Calculated properties

When unstrained Ga2CdO4 (Fd-3m) is measured, the band gap is 3.5 eV (powder, diffuse reflectance). Within r2SCAN0, Ga₂CdO₄ [P4̄2m] (+2.4% biaxial strain in (001), no Poisson relaxation) is found to have a calculated minimum direct band gap of 3.992 eV.

Ag₅ZrSb [P4/mmm] was studied in AM05, where its ΔHf equals 0.1 eV/atom.

SnHfS₃Se [Pm] (same cell size and shape as TiSnS₃Se) was studied in SCAN (remark: doubtful: the gap is so narrow that the bands may be crossed or inverted), where its calculated minimum direct band gap equals 1.188 eV.

zinc-blende GaN was studied in WC (remark: doubtful: it includes the strain energy of another functional's geometry), where its energy relative to wurtzite equals 5.58 meV atom⁻¹.